LDA run on ordered Cd₀.₅Zn₀.₅S₀.₅Se₀.₅ in P3m1, no. 156 finished: calculated minimum vertical band gap = 0.559 eV [lab value: Cd0.5Zn0.5S0.5Se0.5 (wurtzite, P63mc): band gap = 2.45 eV (film, 300 K, optical transmission)]
GW (G₀W₀@PBE) run on cubic BAs in F-43m, +2.4% uniaxial strain along [001] finished: calculated minimum vertical band gap = 3.944 eV [lab value: unstrained BAs (zinc blende, F-43m): smallest direct gap = 4.12 eV (300 K, spectroscopic ellipsometry)]
LDA run on Ga₂AlAs₃ in Imm2, no. 44 finished: calculated minimum vertical band gap = 0.795 eV
PBEsol run on 3C-silicon carbide in F-43m, no. 216, [110] axis strained uniaxially by -2.4% finished: calculated minimum vertical band gap = 4.193 eV [lab value: unstrained SiC (cubic, F-43m): smallest direct gap = 6.0 eV (300 K)]
HSE06@PBE run on 3R-tungsten diselenide in R3m, no. 160 finished: calculated minimum vertical band gap = 2.107 eV [lab value: WSe2 (2H, P63/mmc): smallest direct gap = 1.78 eV (single crystal, 117 K, A exciton series limit, n = 2 to 5, thickness above 200 nm, exciton absorption series)]
HSE06@PBE run on wurtzite magnesium selenide, under an applied pressure of 1.5 GPa finished: calculated minimum vertical band gap = 3.696 eV [lab value: MgSe (zinc blende, F-43m) at ambient pressure: band gap = 4.05 eV (300 K)]
GW (G₀W₀@PBEsol) run on ordered AlP₀.₅Sb₀.₅ in P-4m2, no. 115 finished: calculated minimum vertical band gap = 1.175 eV
HSE06 run on 1T-tin disulfide, (0001)-plane biaxial strain: -2% finished: calculated minimum vertical band gap = 2.689 eV [lab value: unstrained SnS2 (CdI2 type, P-3m1): smallest direct gap = 2.88 eV (single crystal, forbidden direct transitions, optical absorption)]
PBEsol run on Be2C in Fm-3m finished: calculated minimum vertical band gap = 4.128 eV